{"formula": "LiBaBi", "sg": "#194", "xc": "PBEsol", "volume [Å³ per atom]": 32.1}
{"formula": "wurtzite MgSe", "sg": "#186", "xc": "LDA", "energy relative to the zinc blende structure [meV/atom]": -5.29}
{"formula": "BaCa2Bi2", "sg": "#164", "xc": "HSE06", "formation energy [eV per atom]": -1.08}
{"formula": "BaPd2P2", "sg": "#123", "xc": "LDA", "volume [Å³ per atom]": 19.5}
{"formula": "AlB2-type ScB2", "sg": "#191", "case": "uniaxial [0001] strain of -1.5%", "measured": "unstrained ScB2 (P6/mmm): volume = 10.08 Å³/atom (diffraction)", "xc": "OFR2", "volume [Å³ per atom]": 9.9}
{"formula": "VP", "sg": "#63", "measured": "VP (P63/mmc): formation enthalpy = -255.2 kJ/mol (298 K)", "xc": "SevenNet-l3i5 (machine-learned potential)", "remark": "doubtful: it relaxed to a cell whose proportions differ from the given one's by over 8%", "formation energy [eV per atom]": -0.63}
{"formula": "Li2BaSrSb2", "sg": "#164", "xc": "SevenNet-l3i5 (machine-learned potential)", "volume [Å³ per atom]": 30.0}
{"formula": "Cs2RbWF6", "sg": "#225", "xc": "PET-MAD-S 1.6 (machine-learned potential)", "remark": "without LO-TO splitting", "highest zone-center phonon frequency [cm⁻¹]": 522}
{"formula": "AcLuS3", "sg": "#63", "case": "using the AcLuSe3 cell parameters", "xc": "HSE06", "remark": "without LO-TO splitting", "highest zone-center phonon frequency [cm⁻¹]": 286}
{"formula": "AgCdHgGaTe4", "sg": "#82", "xc": "LDA", "formation energy [eV per atom]": -0.24}
{"formula": "Mo2AlRh", "sg": "#123", "xc": "MS2", "calculated band gap [eV]": 0.00}
{"formula": "CsAcS2", "sg": "P63/mmc", "xc": "MVS", "calculated smallest direct gap [eV]": 3.538}
{"formula": "RbTcF6", "sg": "#225", "case": "(110) biaxial strain, ε = +3%", "xc": "r²SCAN", "remark": "without LO-TO splitting", "highest zone-center phonon frequency [cm⁻¹]": 666}
{"formula": "Ba3Al2MoO9", "sg": "#164", "case": "P = 6 GPa", "xc": "PBEsol", "lowest optical phonon at the zone centre (negative if imaginary) [cm⁻¹]": 123.3}
{"formula": "HfLiZn", "sg": "#187", "xc": "PBEsol", "density [g/cm³]": 8.525, "mean distance to the nearest neighbour [Å]": 2.660, "lattice constant a [Å]": 4.517, "lattice constant c [Å]": 2.764, "mean distance from the Li site to its 3 nearest neighbours [Å]": 2.608}
{"formula": "SrIn2", "sg": "I41/amd", "xc": "HSE06", "calculated band gap [eV]": 0.00}